{"compound": "MgSeO4", "space_group": "Cmcm", "method": "HSE06@PBE", "computed band gap [eV]": 4.88}
{"compound": "ordered AlP0.75As0.25", "space_group": "Amm2", "method": "WC", "computed band gap [eV]": 1.23}
{"compound": "TiGeSi", "space_group": "C2/c", "system": "+1.6% biaxial strain in the (001) plane, other dimensions held", "method": "WC", "computed band gap [eV]": 0.00}
{"compound": "ζ′-Au5Sn", "system": "-4.5% uniaxial strain along [1-100], other dimensions held", "expt.": "unstrained Au5Sn (R32): band gap = 0 eV (a metal, no gap)", "method": "SCAN", "computed band gap [eV]": 0.00}
{"compound": "Hf2TiS6", "space_group": "C2/m", "method": "r²SCAN0", "computed band gap [eV]": 2.19}
{"compound": "Na4AsBr", "space_group": "I4/mmm", "system": "-3% biaxial strain in the (001) plane", "method": "PBE", "computed band gap [eV]": 0.00}
{"compound": "Al4NPAs2", "space_group": "R3m", "system": "at 3 GPa", "method": "PBEsol", "computed band gap [eV]": 0.00}
{"compound": "LuAlO3", "space_group": "R3c", "method": "HSE06@PBE", "computed band gap [eV]": 7.06}
{"compound": "TiPtSi", "space_group": "F-43m", "method": "r2SCAN", "computed band gap [eV]": 1.10}
{"compound": "Al2AsSb", "space_group": "P-4m2", "method": "HSE03", "computed band gap [eV]": 1.20}
{"compound": "wurtzite AlAs", "space_group": "P63mc", "system": "+3% shear strain between [0001] and [11-20]", "expt.": "unstrained AlAs (F-43m): band gap = 2.16 eV (approximate)", "method": "PBEsol", "remark": "doubtful: the k-points may have missed a band edge, or a crossing of bands", "computed band gap [eV]": 1.60}
{"compound": "AuPO2", "space_group": "R-3m", "system": "on the lattice of AuAsO2", "method": "PBEsol", "computed band gap [eV]": 0.00}
{"compound": "GeS", "space_group": "R3m", "system": "-2% uniaxial strain along [0001]", "expt.": "unstrained GeS (orthorhombic): band gap = 1.6 eV (indirect)", "method": "PBEsol0", "remark": "doubtful: the step to a band edge, which was taken from another method's bands, may not hold here", "computed band gap [eV]": 0.58}
{"compound": "ordered LiTa0.5Nb0.5O3", "space_group": "R-3", "system": "-4.5% biaxial strain in the (11-20) plane", "method": "PBE0@PBE", "computed band gap [eV]": 5.31}
{"compound": "ordered Hf0.5Zr0.5O2", "space_group": "Cmmm", "method": "PBE0@PBE", "computed band gap [eV]": 6.41}
{"compound": "GaAl5P6", "space_group": "Pmm2", "system": "on the lattice of GaAl5As6", "method": "PBE0", "computed band gap [eV]": 3.13}
{"compound": "zinc-blende BeSe", "space_group": "F-43m", "expt.": "band gap = 4.3 eV (adamantine, 300 K)", "method": "PBE+D3(BJ)", "computed band gap [eV]": 2.58}
{"compound": "Ga2AlN3", "space_group": "R3", "system": "-1.2% biaxial strain in the (0001) plane", "expt.": "Ga2AlN3 (alloy, P63mc): band gap = 4.09 eV (film, photoluminescence peak)", "method": "HSE06@PBE", "computed band gap [eV]": 3.77}
{"compound": "orthorhombic-I HfO2", "space_group": "Pbca", "expt.": "HfO2 (phase not stated): band gap = 5.8 eV (approximate)", "method": "HSE06@PBE", "computed band gap [eV]": 5.86}
{"compound": "SnGeSiN4", "space_group": "Pm", "system": "+1% uniaxial strain along [100]", "method": "PBEsol", "computed band gap [eV]": 1.61}
{"compound": "TiW", "space_group": "Cmmm", "system": "+2% biaxial strain in the (001) plane, other dimensions held", "method": "PBEsol", "computed band gap [eV]": 0.00}
{"compound": "NbTi3O8", "space_group": "Pmm2", "system": "+2.4% biaxial strain in the (010) plane", "method": "PW91", "computed band gap [eV]": 0.00}
{"compound": "ordered W0.5Mo0.5Se2", "space_group": "P-3m1", "expt.": "W0.5Mo0.5Se2 (monolayer, P63/mmc): optical gap = 1.63 eV (monolayer, 12 K, photoluminescence)", "method": "HSE06@PBE", "computed band gap [eV]": 1.31}
{"compound": "Pb2Zn3P2O2", "space_group": "I4/mmm", "system": "-2.4% uniaxial strain along [100]", "method": "PBE+D3(BJ)", "computed band gap [eV]": 0.00}
{"compound": "SnGeSi", "space_group": "P3m1", "system": "-2% uniaxial strain along [11-20]", "method": "PBE+D3(BJ)", "computed band gap [eV]": 0.00}
{"compound": "paraelectric LiNbO3", "expt.": "LiNbO3 (trigonal, R3c): band gap = 4.2 eV (single crystal)", "method": "HSE06", "computed band gap [eV]": 3.79}
{"compound": "ordered Hg0.5Mg0.25Zn0.25S", "space_group": "P3m1", "system": "P3m1 order with 20% unlike pairs", "method": "PBE0@PBE", "computed band gap [eV]": 2.09}
{"compound": "ordered AlP0.5As0.5", "space_group": "R3m", "system": "-1.2% biaxial strain in the (0001) plane", "method": "HSE06@PBE", "computed band gap [eV]": 1.97}
{"compound": "NaCsSe", "space_group": "P4/nmm", "method": "WC", "computed band gap [eV]": 1.38}
{"compound": "Na2F", "space_group": "P-3m1", "method": "PBEsol", "computed band gap [eV]": 0.00}
{"compound": "AlB5N4P2", "space_group": "P3m1", "method": "RPBE", "computed band gap [eV]": 0.70}
{"compound": "Sc2AlN3", "space_group": "P-3m1", "system": "+2.4% uniaxial strain along [0001], other dimensions held", "method": "HSE06", "computed band gap [eV]": 1.59}